crystal & symmetry & system & method & remark & result & lab value \\
\hline
rhombohedral aluminium carbide & - & - & SOGGA & - & calculated lowest direct band-gap energy E_dir 1.829 eV & - \\
Ba2FeTaO6 (barium iron tantalate) & P4/mmm, no. 123 & P4/mmm atomic arrangement with 33% mixed pairs & mBEEF & - & magnetization M 0.5 Bohr magnetons per atom & - \\
TiCo & Pm-3m, no. 221 & biaxially strained by +1% in the (110) plane & PBEsol & - & magnetization M 0.4 Bohr magnetons per atom & - \\
CsNa2TaSe3O & Cm, no. 8 & - & HSE06 & - & calculated bandgap 3.4 eV & - \\
chalcopyrite cadmium germanium phosphide & I-42d, no. 122 & biaxially strained by +4.5% in the (001) plane & HSE06 & - & atomic volume 23 Å^3/atom & unstrained CdGeP2 (I-42d): volume = 22.15 Å³/atom (diffraction) \\
Mn4P3 & C2/m, no. 12 & - & PBEsol & - & electronic DOS in a window of about ±0.4 eV centered on the Fermi energy 0.920 states/eV per atom; spin polarization near the Fermi level -4.31 %; largest atomic spin magnetic moment 1.970 μB & - \\
Co6NiTa2V2 & P3m1, no. 156 & - & MACE-MPA-0 (machine-learned potential) & without LO-TO splitting & top zone-centre optical mode 269 cm-1 & - \\
Zr6CSn & R-3 & - & SevenNet-0 (machine-learned potential) & without LO-TO splitting & top zone-centre optical mode 504 cm-1 & - \\
CoPt2AgAl4 & Pmmm, no. 47 & - & r²SCAN & - & magnetization M 0.1 Bohr magnetons per atom & - \\
RbCdInI4Br2 & C2, no. 5 & biaxially strained by +0.75% in the (001) plane & HSE06 & - & atomic volume 44 Å^3/atom & - \\
SbSeCl & P63mc & - & r2SCAN+D3(BJ) & - & ΔE_f -0.6 eV/atom & - \\
BaPb3O4 & Cmmm, no. 65 & - & HSE06 & doubtful: it includes the strain energy of another functional's geometry & ΔE_f -1.3 eV/atom & - \\